* TaPdS2 [P-6m2]: DFT-HSE06 V/N 17.7 Å³ per atom
* LiAgO [F-43m]: DFT-PBEsol V/N 12.5 Å³ per atom
* Lu2S2Se [Immm]: r2SCAN+SOC V/N 25.6 Å³ per atom
* hcp Au [P63/mmc], -0.5% uniaxial strain along [11-20]: HSE12s V/N 17.7 Å³ per atom; vs measured: unstrained Au (P63/mmc): volume 17.77 Å³/atom (diffraction)
* Ir2CdAl [Cmmm]: PET-OMat-S (machine-learned potential) V/N 15.4 Å³ per atom
* La6Sb2Bi3As [C2]: PET-OMat-S (machine-learned potential) V/N 35.1 Å³ per atom
* TiIrSi2 [Pmc21]: DFT (LDA) V/N 13.7 Å³ per atom
* ordered HgSe0.25Te0.75 [Pm]: PET-OMat-S (machine-learned potential) V/N 35.3 Å³ per atom